When FeCo5 [P-62m, hexagonal] is calculated with DFT (PBEsol), the density is 9.232 g/cm³, the average nearest-neighbor distance is 2.452 Å, the lattice parameter along the a axis is 4.261 Å, the lattice parameter c is 4.010 Å and the mean distance d_avg of the 12 nearest atoms from the Fe site is 2.462 Å.
We ran MS2 on Sc2AgGa [Fm-3m] (remark: doubtful: the average over energy may be far from the value at the Fermi level itself, and can even change the other way) and found that its electronic density of states near the Fermi level (within about 0.2 eV) is 0.636 states/eV per atom.
We ran MACE-MPA-0 (machine-learned potential) on TiAu4 [I4/m] and found that its average volume per atom is 17.4 Å³/atom.
When HfAuCuIn [F-43m, cubic] (on the lattice of HfPdCuIn) is calculated with DFT (PBEsol), the electronic density of states near the Fermi level (within about 0.2 eV) is 0.318 states/eV per atom, the mean Fermi velocity ⟨v_F⟩ is 7.288 10⁵ m/s, the intraband plasma frequency ω_p (isotropic average) is 5.455 eV and the orientation-averaged ρλ product is 13.22 10⁻¹⁶ Ω m².
We ran HSE06 hybrid DFT on HfZr3Pt8 [Immm, orthorhombic] and found that its calculated bandgap energy is 0.00 eV.
When Zr2SSe2Te [Cm, monoclinic] (-0.5% uniaxial strain along [010]) is calculated with rVV10, the electronic density of states near the Fermi level (within about 0.2 eV) is 0.114 states/eV per atom, the ΔE vs. the undeformed cell is 0.212 meV per atom and the tension-positive uniaxial stress is -0.410 GPa.
When GaAl2P3 [I-4m2, tetragonal] (-1.2% uniaxial strain along [001]) is calculated with r2SCAN meta-GGA, the ΔE vs. the undeformed cell is 0.913 meV per atom and the tension-positive uniaxial stress is -1.154 GPa.
When wolframite-type magnesium molybdate [P2/c, monoclinic] is calculated with TM, the average volume per atom is 10.9 Å³/atom. In the lab, MgMoO4 (C2/m) shows a volume of 13.23 Å³/atom (293 K, diffraction).
When B4NAs2Bi [I-4] is calculated with HSE06 hybrid DFT, the conduction-band effective mass is 0.31 m_e.
We ran HSE06 hybrid DFT on Ba2SeH2 [P-3m1, trigonal] (at 2 GPa) and found that its calculated bandgap energy is 2.89 eV.
When ScSbCr2O6 [R3, rhombohedral] is calculated with r2SCAN meta-GGA (remark: not the ground state; without LO-TO splitting), the ω_max(Γ) is 675 cm^-1.
When Mg2Y2Cu2As3P [Cm, monoclinic] is calculated with DFT (PBEsol), the average volume per atom is 19.6 Å³/atom.
When HgP2 [P63/mmc, hexagonal] is calculated with rVV10, the B_0 is 31 GPa.
We ran PET-OMat-S (machine-learned potential) on Sr2Mg2PdPtSi4 [C222, orthorhombic] (remark: without LO-TO splitting) and found that its ω_max(Γ) is 378 cm^-1.
When Sr2CdP2 [P3m1, trigonal] is calculated with DFT (PBEsol), the E_form is -0.82 eV per atom.
When Sc2TiNb3Mo3Ga3 [Cmm2, orthorhombic] is calculated with r2SCAN meta-GGA, the E_form is -0.31 eV per atom.
When BeLi2Br4 [I-42m, tetragonal] is calculated with HSE06 hybrid DFT (remark: doubtful), the hole effective mass (harmonic mean over directions) is 2.420 m_e.
When HgMgS2 [P3m1] is calculated with DFT-LDA (remark: without LO-TO splitting), the ω_max(Γ) is 340 cm^-1.
We ran r2SCAN meta-GGA on Ge4C [C2/m, monoclinic] and found that its E_form is 0.37 eV per atom.
When Sc4SnSiO4 [Cmmm] is calculated with MACE-MPA-0 (machine-learned potential), the highest Γ-point phonon frequency of the simulation cell is 650.7 cm^-1.
We ran r²SCAN+SOC on Pb3S2I2 [C2/m] and found that its E_form is -0.67 eV per atom.
We ran DFT-LDA on Ba2ZrTiN4 [P4mm, tetragonal] (+1.2% biaxial strain in the (001) plane) and found that its ΔE vs. the undeformed cell is 3.308 meV per atom and its half-trace of the in-plane stress tensor (compression negative) is 2.707 GPa.
We ran rVV10 on PoCl [C2/m, monoclinic] (remark: without LO-TO splitting) and found that its ω_max(Γ) is 214 cm^-1.
We ran r²SCAN+D3(BJ) on ScTiNO2 [I212121] and found that its E_form is -2.90 eV per atom.
We ran HSE06 hybrid DFT on RuNiMgGa [F-43m] and found that its average volume per atom is 13.2 Å³/atom.
We ran MACE-MPA-0 (machine-learned potential) on YbPdLi4 [F-43m, cubic] and found that its lowest zone-centre optic mode frequency (negative when imaginary) is -91.03 cm^-1.
We ran MACE-MPA-0 (machine-learned potential) on La6BiO12 [R-3, rhombohedral] and found that its lowest zone-centre optic mode frequency (negative when imaginary) is 78.30 cm^-1.
When Sc3Ir2In3 [P-62m, hexagonal] is calculated with HISS, the calculated bandgap energy is 0.00 eV.
We ran HSE06 hybrid DFT on TiNb2Al9 [Fmmm] and found that its E_form is -0.49 eV per atom.
When rhombohedral tetraaluminium tricarbide [R-3m, rhombohedral] (+1.8% shear strain between [0001] and [11-20]) is calculated with PBEsol0 (remark: without LO-TO splitting), the ω_max(Γ) is 901 cm^-1. As measured, unstrained Al4C3 (R-3m) has a highest zone-centre phonon of 864.4 cm⁻¹ (powder, Raman).
When CeZrPd2Sb2 [P-3m1, trigonal] is calculated with DFT-LDA (remark: not the ground state), the average volume per atom is 20.7 Å³/atom.
We ran HSE06 hybrid DFT on B-divanadium pentoxide (+4.5% shear strain between [001] and [010]) and found that its calculated E_g (direct) is 2.848 eV. As measured, unstrained V2O5 (Pmmn) has a smallest direct gap of 2.3 eV (powder, diffuse reflectance).